When Mo2WRh5 in Amm2 is calculated with DFT (r2SCAN), the density of states within about 0.4 eV of the Fermi level is 0.741 states/eV per atom, the highest zone-centre vibration of the computed cell is 246.5 cm⁻¹ and the energy of mixing from Mo3Rh5 and W3Rh5 in the Amm2 structure is -6.086 meV/atom.
When CuCdGaS3 in Cm is calculated with DFT-PBEsol (remark: doubtful: the gap is so narrow that the bands may be inverted), the hole mass (harmonic mean over directions) is 0.206 m_e.
When Sc2Mn3Ir in R-3m is calculated with SevenNet-l3i5 (machine-learned potential), the volume is 15.0 Å³ per atom.
When H5NCl2 in Imm2 (pressurized to 4 GPa) is calculated with r²SCAN+D3(BJ), the calculated smallest direct gap is 6.659 eV.
We ran SevenNet-0 (machine-learned potential) on ordered LaIn0.5Al0.5 in Fm-3m and found that its lowest optical phonon at the zone centre (negative if imaginary) is 68.59 cm⁻¹.
We ran hybrid DFT (HSE06) on ordered AlAs0.5P0.25Sb0.25 in I-4 (cell parameters taken from Ga4As2PSb) and found that its lowest optical phonon at the zone centre (negative if imaginary) is 99.21 cm⁻¹.
We ran DFT-PBEsol on Na2HgSiS3Te in Cm and found that its bulk modulus is 31 GPa.
When gamma-TiCu in P4/nmm (-2.4% (100) biaxial strain) is calculated with hybrid DFT (HSE06), the calculated band gap is 0.00 eV.
We ran vdW-DF-cx on NaNbO2 in R3m and found that its hole mass (harmonic mean over directions) is 0.699 m_e.
When ordered PbS0.25Se0.5Te0.25 in Cmmm is calculated with DFT-PBEsol, the bulk modulus is 53 GPa.
When Sc3As2S in Immm is calculated with DFT-PBEsol, the bulk modulus is 97 GPa.
We ran PET-OMat-S+D3(BJ) (machine-learned potential) on Ga3Al3TeSe2S3 in P31m (-1% (0001) biaxial strain) (remark: without LO-TO splitting) and found that its top optical phonon is 427 cm⁻¹.
We ran DFT (LDA) on ordered Sr0.5Ca0.5O2 in C2 (+3% (001) biaxial strain) and found that its energy relative to the unstrained cell is 10.80 meV/atom and its mean in-plane stress, positive in tension is 4.231 GPa.
When Na2CuAsSe4 in I-42m is calculated with DFT-PBEsol (remark: without LO-TO splitting), the top optical phonon is 265 cm⁻¹.
When GaPbIO6 in P312 (+0.5% biaxial strain in the (0001) plane) is calculated with DFT (r2SCAN) (remark: without LO-TO splitting), the top optical phonon is 691 cm⁻¹.
We ran WC on Sn3Ge3S3Te2Se in Cm (remark: doubtful: it includes the strain energy of another functional's geometry) and found that its energy of formation is -0.27 eV per atom.
We ran rev-vdW-DF2 on ZrNbSi2Sb2 in P4mm and found that its calculated band gap is 0.00 eV.
When BaN3Cl in P21/m is calculated with hybrid DFT (HSE06), the lattice constant a is 5.605 Å, the lattice constant b is 4.531 Å, the lattice constant c is 7.913 Å, the density is 3.619 g/cm³, the mean distance to the nearest neighbour is 1.918 Å and the β of the conventional cell is 101.3 °.
When VPd2Zn in P4/mmm is calculated with hybrid DFT (HSE06), the elastic constant C13 is 134.6 GPa, the elastic constant C33 is 252.2 GPa, the elastic constant C44 is 99.57 GPa, the Poisson's ratio (Hill average) is 0.304, the longitudinal speed of sound in a polycrystal is 5.420 km/s and the transverse speed of sound in a polycrystal is 2.874 km/s.
When ordered ZnS0.25Se0.75 in P-43m is calculated with DFT (r2SCAN), the lattice constant a is 5.596 Å, the density is 5.028 g/cm³ and the mean distance to the nearest neighbour is 2.391 Å.
We ran DFT-PBEsol on Nb2CuAl3 in R-3m and found that its volume is 14.9 Å³ per atom.
When Al2NP in R3m (-3% (0001) biaxial strain) is calculated with HSEsol, the energy relative to the unstrained cell is 21.57 meV/atom and the mean in-plane stress, positive in tension is -7.922 GPa.
When MgGa2PbN4 in I-42m is calculated with DFT-PBEsol, the mean electron mass is 0.09 electron masses.
When ScAg2GaS4 in I-4 is calculated with hybrid DFT (HSE06), the calculated smallest direct gap is 3.113 eV.
We ran DFT (r2SCAN) on ZrNb3CN3 in Amm2 and found that its volume is 11.3 Å³ per atom.
When CsBiSTe in R3m is calculated with DFT (r2SCAN) (remark: without LO-TO splitting), the top optical phonon is 204 cm⁻¹.
In the lab, unstrained HfO2 (P21/c) shows a volume of 11.53 Å³/atom (diffraction). We ran DFT (r2SCAN) on t-HfO2 (+2% axial strain in the [110] direction) and found that its volume is 11.2 Å³ per atom.
Experimentally, As4S5 (P21/m) at ambient pressure has a volume of 25.17 Å³/atom (diffraction). When uzonite (As4S5) (pressurized to 4 GPa) is calculated with r²SCAN+D3(BJ), the volume is 21.6 Å³ per atom.
When CoSn in P63/mmc is calculated with SOGGA, the lowest optical phonon at the zone centre (negative if imaginary) is 152.8 cm⁻¹.
When ordered Cd0.5Hg0.5S0.5Te0.5 in R3m (-2.4% (10-10) biaxial strain) is calculated with hybrid DFT (HSE06), the energy relative to the unstrained cell is 8.053 meV/atom and the mean in-plane stress, positive in tension is -1.768 GPa.
When In5AlN3As3 in P3m1 is calculated with PET-OMat-S (machine-learned potential), the elastic constant C44 is 23.47 GPa, the Poisson's ratio (Hill average) is 0.329, the Vickers hardness (empirical estimate) is 4.174 GPa, the longitudinal speed of sound in a polycrystal is 4.381 km/s, the transverse speed of sound in a polycrystal is 2.214 km/s and the elastic Debye temperature is 266.6 K.
We ran DFT (r2SCAN) on In3GaP3As in Amm2 and found that its lattice constant a is 4.134 Å, its lattice constant b is 8.255 Å, its lattice constant c is 11.71 Å, its density is 4.835 g/cm³ and its mean distance to the nearest neighbour is 2.473 Å.